First-principles data

Within DFT (r2SCAN), orthorhombic NiPdF₄ (Cmmm) is found to have a maximum local magnetic moment of 1.66 μB, a net magnetization of 0.00 T and an energetic preference for ferromagnetism over the lowest-lying alternative ordering of -67 meV per magnetic atom.
Within r²SCAN+U, triclinic CuV₂O₆ (P1̄) (remark: the magnetic order is undecided) is found to have a maximum local magnetic moment of 0.65 μB, a net magnetization of 0.00 T and an energetic preference for ferromagnetism over the lowest-lying alternative ordering of 0.0 meV per magnetic atom. As measured, it has an ordered moment of 0.72 μB (triclinic, for Cu, 0 K, powder neutron diffraction with NMR extrapolation).
La3Fe4Si4 (I4/mmm) was studied in DFT (r2SCAN), where its maximum local magnetic moment equals 2.41 μB, its net magnetization equals 0.00 T, its magnitude of the spin polarization at the Fermi level equals 0.0 % and its energetic preference for ferromagnetism over the lowest-lying alternative ordering equals -75 meV per magnetic atom.
orthorhombic Cr₂Te₂BrCl (Pmm2) was studied in r²SCAN+rVV10 (remark: the magnetic order is undecided), where its maximum local magnetic moment equals 3.04 μB, its net magnetization equals 0.47 T, its magnitude of the spin polarization at the Fermi level equals 67 % and its energetic preference for ferromagnetism over the lowest-lying alternative ordering equals 1 meV per magnetic atom.
Within DFT (r2SCAN), CaLa (P4/mmm) (remark: the magnetic order is undecided) is found to have a maximum local magnetic moment of 0.14 μB, a net magnetization of 0.03 T, a magnitude of the spin polarization at the Fermi level of 3 % and an energetic preference for ferromagnetism over the lowest-lying alternative ordering of 1 meV per magnetic atom.
Mg2TiTa3O12 (Cmm2) was studied in DFT (r2SCAN) (remark: the magnetic order is undecided), where its maximum local magnetic moment equals 0.11 μB, its net magnetization equals 0.03 T, its magnitude of the spin polarization at the Fermi level equals 33 % and its energetic preference for ferromagnetism over the lowest-lying alternative ordering equals 1 meV per magnetic atom.
tetragonal Nd₂Ni₃IrP₄ (P4̄m2) was studied in DFT (r2SCAN) (remark: 4f moments left out; the magnetic order is undecided), where its maximum local magnetic moment equals 0.24 μB, its net magnetization equals 0.00 T, its magnitude of the spin polarization at the Fermi level equals 0.0 % and its energetic preference for ferromagnetism over the lowest-lying alternative ordering equals -1 meV per magnetic atom.
NaCl-type GdS was studied in DFT (r2SCAN), where its maximum local magnetic moment equals 7.03 μB, its net magnetization equals 0.00 T, its magnitude of the spin polarization at the Fermi level equals 0.0 % and its energetic preference for ferromagnetism over the lowest-lying alternative ordering equals -52 meV per magnetic atom.
orthorhombic NiTh₂N₃ (Immm) was studied in DFT (r2SCAN) (remark: the magnetic order is undecided), where its maximum local magnetic moment equals 0.48 μB, its net magnetization equals 0.00 T, its magnitude of the spin polarization at the Fermi level equals 0.0 % and its energetic preference for ferromagnetism over the lowest-lying alternative ordering equals -1 meV per magnetic atom.